Formula & Symmetry & System & Method & Result & expt. \\
\hline
Cu7In & Fm-3m, #225 & - & r2SCAN, for the best-conducting or the mean polarisation & lowest plasmon energy ħω_p (highest-conductivity or averaged polarization) 10.42 eV & - \\
ScHfSb & I4/mmm, #139 & - & r2SCAN & bulk elastic modulus 94 GPa & - \\
Pb & Fm-3m, #225 & - & r2SCAN & V/N 31.2 Å3/atom & volume = 30.33 Å³/atom (diffraction) \\
CaNi(CO3)2 & R-3, #148 & double counting: following, kelvin: 600 & r2SCAN+DMFT at 600 K & magnetic-ion PDOS normalized to the total DOS at the poorer DMFT gap edge (0 when the gap is absent or determined by a wide band) 50 % & - \\
ZnAlBS4 & I-4 & - & Boltzmann equation in r2SCAN & r2SCAN BTE coherent share of κ_lat at 300 K 0.62 %; ratio of κL in the most conductive direction to that in the least conductive at 300 K (Boltzmann transport, r²SCAN) 1.24; smallest eigenvalue of the κL tensor at 300 K (r2SCAN-BTE) 13.32 W m-1 K-1; ⟨Γ/ω⟩ (phonon BTE, r2SCAN, 300 K) 1.02 %; average κL at 300 K (BTE, r2SCAN) 14.37 W m-1 K-1 & - \\
YGe3 & Cmcm, #63 & - & r2SCAN & V/N 20.7 Å3/atom & - \\
V2Si2O7 & Fd-3m, #227 & - & HSE06 & calculated E_gap 3.65 eV & - \\
Tb3GaTe2 & C2/m, #12 & temperature: 300 & Boltzmann equation in the hybrid HSE06 & mean relative phonon linewidth at 300 K (BTE, HSE06) 0.66 %; relative weight of the Wigner coherence term in κ_lat at 300 K (BTE with the HSE06 hybrid functional) 3.50 % & - \\